Computed values

rutile tungsten dioxide (space group #136), (110) surface, 7.0 Å thin film
functional: DFT (PBE)
work function Φ: 5.5 eV
lab value: WO2 (P21/c): work function = 4.95 eV

rock-salt titanium nitride (space group #225), (110) surface, 10.3 Å thin film
functional: DFT (r2SCAN)
DOS within ~0.2 eV of E<sub>F</sub>: 0.427 states/eV per atom

InSb, (110) film, about 9 Å thick
functional: PBE0@PBE
electron affinity (EA): 3.2 eV

tetragonal BaPtSi<sub>3</sub> (barium platinum silicide) (space group #107)
functional: DFT (PBEsol)
DOS within ~0.4 eV of E<sub>F</sub>: 0.317 states/eV per atom

3R-molybdenum disulfide, 2D sheet, 3L
functional: HSE06@PBE
remark: doubtful
valence band maximum below the vacuum level: 5.3 eV
lab value: MoS2 (2H monolayer, P63/mmc): ionisation energy = 6.02 eV (monolayer, UPS)

rhombohedral Ag<sub>3</sub>NbTeS<sub>3</sub> (space group #160)
functional: DFT (PBEsol)
cell volume per atom: 27 Å³/atom

monoclinic NaLiY<sub>2</sub>Se<sub>4</sub> (sodium lithium yttrium selenide) (space group #12), (010) surface, 10.1 Å thin film
functional: vdW-DF2
valence band maximum below the vacuum level: 4.6 eV

SiC (space group P3m1), neutral H interstitial, 40-atom cell, from the pure elements
functional: DFT (PBEsol)
defect formation energy: 2.8 eV

tetragonal NiRu intermetallic (space group #123), (110) surface, 10.9 Å thin film
functional: vdW-DF-cx
calculated band-gap energy: 0.0 eV

monoclinic Cd<sub>2</sub>HfSiO<sub>6</sub> (space group #8)
functional: DFT (PBEsol)
Γ-point frequency of the computational cell's topmost phonon branch: 813.9 cm-1

rhombohedral MnZrO<sub>3</sub> (manganese zirconium oxide) (space group #161)
functional: DFT (PBEsol)
remark: not the ground state; doubtful
hole effective mass m<sub>h</sub>* harmonically averaged over directions: 2.553 mₑ

CuPt-ordered Ga<sub>2</sub>PAs, (11-20) surface, 6.0 Å thin film
functional: DFT (PBE)
valence band maximum below the vacuum level: 5.2 eV